Q: What does HSE06 hybrid DFT give for Ga_W in a sheet of WSe2 (1/12 substitution) (remark: doubtful: the run may have ended in a false, metastable or unconverged electronic or spin state)?
A: The VBM depth below vacuum is 5.3 eV.

Q: What does GGA-PBE give for the (100) surface of LiBeAs [P4/nmm] (3.7 Å film)?
A: The calculated lowest direct bandgap is 1.407 eV.

Q: What does PET-OMat-S (machine-learned potential) give for the (110) surface of V2MnFe [P4/mmm] (6.0 Å film)?
A: The surface energy γ is 2.7 J m⁻².

Q: What does PBE+rVV10L give for the (001) surface of ZrGeO4 [I41/a] (7.9 Å film)?
A: The VBM depth below vacuum is 7.5 eV.

Task: estimate the PET-OMat-S (machine-learned potential) result for rhombohedral MoTiNH [R3m].
Answer: heat of formation -0.7 eV atom⁻¹

Q: What does GGA-PBE give for orthorhombic ordered In0.4Ga0.6P [Imm2]?
A: The average volume per atom is 23 Å3/atom.

Task: estimate the HSE06@PBE result for monoclinic ordered In0.75Al0.25P [Cm].
Answer: calculated electronic band gap 1.7 eV
When In0.75Al0.25P (alloy, P63mc) is measured, the band gap is 2.05 eV (nanostructure, 300 K, cathodoluminescence).

Q: What does HSEsol give for P_Hg (q = 0) in monoclinic HgP4 [P21/c] (40-atom simulation cell)?
A: The calculated gap between the highest occupied and lowest unoccupied levels is 0.643 eV, the total spin moment per cell is 1 μB and the largest single-site spin moment (m_max) is 0.229 μB.

Q: What does HSE06@PBE give for the t-HfO2(100) surface (d_slab = 8.9 Å)?
A: The electron affinity χ is 1.4 eV.
Experimentally, HfO2 (phase not stated) has an electron affinity of 2.7 eV.

Task: estimate the GGA-PBEsol result for the orthorhombic Cs2Te(001) surface [Pnma] (d_slab = 11.4 Å).
Answer: VBM depth below vacuum 3.0 eV
As measured, Cs2Te (Pnma) has an ionisation energy of 3.5 eV (photoemission threshold, Eg + Ea).

Task: estimate the HSE06@PBE result for rhombohedral SnCd2GeO6 [R3].
Answer: calculated electronic band gap 2.5 eV

Q: What does r²SCAN+D3(BJ) give for Bi_Hf in trigonal Zr2HfS6 [P-3m1] (1/4 substitution)?
A: The substitutional energy is 5.5 eV.

Task: estimate the GGA-PBEsol result for the (110) surface of SiO2 [C2221] (13.2 Å film) (remark: doubtful: it includes the strain energy of another functional's geometry).
Answer: surface energy γ 1.9 J m⁻²
When SiO2 (amorphous) is measured, the mean surface energy is 0.26 J/m² (296 K, total surface energy, anhydrous, heat of solution).

Q: What does GGA-PBEsol give for tetragonal TiZrSi2O8 [P-4m2]?
A: The heat of formation is -3.0 eV atom⁻¹.

Task: estimate the GGA-PBE result for Br_i (q = 0) in orthorhombic AlCsBr4 [Pnma] (24-atom simulation cell).
Answer: total spin moment per cell 1 μB and largest single-site spin moment (m_max) 0.390 μB

Task: estimate the PET-OMAD-S+D3(BJ) (machine-learned potential) result for MoSeTe [R3m] (remark: without LO-TO splitting).
Answer: top zone-centre optical mode 326 1/cm

Q: What does GGA-PBE give for C_N (next to 4 Ge) in rhombohedral ordered Sn0.5Ge2.5N4 [R-3m] (1/16 substitution) (remark: doubtful: it includes the strain energy of another functional's geometry)?
A: The substitutional energy is 2.7 eV.

Q: What does HSE06 hybrid DFT give for orthorhombic Al2InAs3 [C222]?
A: The calculated largest energy gap near the Fermi level is 1.984 eV and the calculated gap between the highest occupied and lowest unoccupied levels is 1.984 eV.

Q: What does DFT-LDA give for the orthorhombic CdPt2Sr2(100) surface [Immm] (d_slab = 6.8 Å)?
A: The work function φ is 3.4 eV.

Q: What does rSCAN give for the orthorhombic HfK4CS6(010) surface [Imm2] (d_slab = 17.0 Å) (remark: doubtful: it includes the strain energy of another functional's geometry)?
A: The surface energy γ is 0.2 J m⁻².

Q: What does r²SCAN+rVV10 give for a neutral Ta vacancy in TaWMo2 [Fm-3m] (32-atom cell, from the pure elements) (remark: doubtful: it includes the strain energy of another functional's geometry)?
A: The defect formation enthalpy ΔH_f is 4.4 eV.

Q: What does rigid-ion Morse (force field) give for thortveitite (Sc2Si2O7)?
A: The average volume per atom is 12 Å3/atom.
As measured, Sc2Si2O7 (C2/m) has a volume of 11.47 Å³/atom (diffraction).

Q: What does HSE06@PBE give for rhombohedral Zn3CdS3Se [R3m]?
A: The calculated largest energy gap near the Fermi level is 2.568 eV and the calculated gap between the highest occupied and lowest unoccupied levels is 2.568 eV.

Task: estimate the optB88-vdW result for monoclinic ordered Sn0.375Si0.625 [Pm].
Answer: heat of formation 0.2 eV atom⁻¹

Q: What does r2SCAN meta-GGA give for Fe_Mo in monoclinic ordered W0.5Mo0.5Si2 [C2/m] (Fe doping level: 25%)?
A: The density of states within about 0.4 eV of the Fermi energy is 0.104 states/eV per atom, the DOS spin polarization near E_F is 21.89 %, the total spin moment per cell is 1.826 μB and the largest single-site spin moment (m_max) is 1.861 μB.

Q: What does GGA-PBEsol give for trigonal VZr2N3 [P-3m1] (remark: doubtful)?
A: The density of states within about 0.2 eV of the Fermi energy is 0.500 states/eV per atom, the Hill-averaged shear modulus G_H is 157.0 GPa, the Young's modulus (Voigt–Reuss–Hill average) is 396.4 GPa, the elastic modulus C11 is 463.0 GPa, the elastic modulus C12 is 153.0 GPa and the elastic modulus C13 is 207.1 GPa.

Task: estimate the GGA-PBE result for Cd4S3Se [R3m].
Answer: calculated largest energy gap near the Fermi level 0.663 eV and calculated gap between the highest occupied and lowest unoccupied levels 0.663 eV

Q: What does GGA-PBEsol give for NiFe [C2]?
A: The cell length a is 4.301 Å, the cell length b is 7.499 Å, the c is 4.296 Å and the angle between the a and c axes of the conventional cell is 110.4 degrees.

Q: What does GGA-PBEsol give for V_W (q = 0) (8-fold site) in hexagonal W5Ge3 [P63/mcm] (32-atom simulation cell)?
A: The average displacement of first-nearest-neighbor atoms away from the defect site is -0.158 Å and the greatest distance moved by any host atom is 0.193 Å.

Q: What does DFT-LDA give for the orthorhombic NbTi2N3(010) surface [Immm] (d_slab = 8.6 Å)?
A: The work function φ is 3.3 eV.

Task: estimate the WC result for the cubic NaH(001) surface [Fm-3m] (d_slab = 21.5 Å).
Answer: calculated electronic band gap 3.3 eV

Task: estimate the rev-vdW-DF2 result for a 2D form of MoWTe3Se (remark: doubtful).
Answer: electron affinity χ 3.9 eV